Computed values

Within PBE+D3(BJ), ordered AlSe₀.₂₅S₀.₇₅ (space group P3m1) (in the Ga₄SeS₃ lattice) is found to have a mean electron effective mass of 0.47 m_e.
Cr (space group Im3̄m) (at p = 6 GPa) was studied in r²SCAN, where its volume equals 11 Å³/atom. As measured, Cr (Im-3m) at ambient pressure has a volume of 11.99 Å³/atom (diffraction).
Ba₂ZrNbO₆ (space group P4/mmm) was studied in MACE-MPA-0 (machine-learned potential), where its volume equals 15 Å³/atom.
InGa₃B₂N₆ (space group P3m1) was studied in GGA-PBE (remark: doubtful: it includes the strain energy of another functional's geometry), where its formation energy equals -0.2 eV/atom.
A two-dimensional crystal of Bi₂Te₃ was studied in r²SCAN, where its theoretical smallest direct gap equals 1.493 eV.
Within r²SCAN, V₂Nb₄C₃ (space group P3̄m1) is found to have a volume of 13 Å³/atom.
ordered W₀.₇₅Mo₀.₂₅S₂ (space group Imm2) (-1.6% biaxial strain parallel to (010)) was studied in PBE+D3(BJ) (remark: doubtful), where its mean electron effective mass equals 0.48 m_e.
Within HSE06@PBE, Sb₂SeTe₂ (space group R3m) is found to have a theoretical smallest direct gap of 0.254 eV. Experimentally, Sb2SeTe2 (R-3m) has a band gap of 0.34 eV (296 K, optical transmission).